[rev-vdW-DF2] ZnInGa (P4/nmm): volume = 20 Å³/atom
[MS-PBEl] VW₂Si₂ (P4/mbm, no. 127): volume = 14 Å³/atom
[PBEsol] CdAg₂Se₄ (I4₁/a, no. 88): volume = 22 Å³/atom
[OFR2] reidite-type hafnium silicate: volume = 10 Å³/atom [experiment: HfSiO4 (I41/amd): volume 10.73 Å³/atom (diffraction)]